Simulation summary

| crystal | space group | case | expt. | functional | remark | result |
|---|---|---|---|---|---|---|
| InN8ScY6 | C2/m | - | - | PBE | - | formation energy -1.48 eV/atom |
| shandite-type Pb2Rh3Se2 | - | - | - | PBE | - | near-Fermi-level density of states (DOS, window half-width ≈ 0.2 eV) 0.468 states/eV per atom |
| AsGa2Sb | P-4m2 | - | - | PBE | - | volume per atom 26.8 Å^3/atom |
| NbO6Sr2Ti | P4/mmm | +1.6% axial strain in the [001] direction | - | PBEsol | - | near-Fermi-level density of states (DOS, window half-width ≈ 0.2 eV) 0.192 states/eV per atom; strain-induced change in total energy 3.065 meV/atom; σ_uniaxial (tensile > 0) 4.809 GPa |
| F12Na4Ni3Zn | Im-3m | - | - | r²SCAN | - | maximum local spin moment 1.750 μB |
| GeN4Pb2Zr | Cm | -3% (100) biaxial strain, out-of-plane dimension fixed | - | PBEsol | - | average nearest-neighbor distance ⟨d_NN⟩ 1.982 Å; shortest center-to-vertex distance in the N coordination polyhedron 1.818 Å; distance from nitrogen to the furthest atom in its first coordination sphere 2.281 Å |
| cubic O3SrTi | - | biaxially strained by +0.8% in the (001) plane | unstrained O3SrTi (cubic perovskite, Pm-3m): highest zone-centre phonon = 546.1 cm⁻¹ (single crystal, 300 K, FTIR reflectivity) | PBE | without LO-TO splitting | highest phonon wavenumber at q = 0 (without LO–TO splitting) 509 cm^-1 |
| cubic O3PbTi | Pm-3m | relaxed from Pmmm | - | HSE06 | - | calculated E_gap 2.76 eV |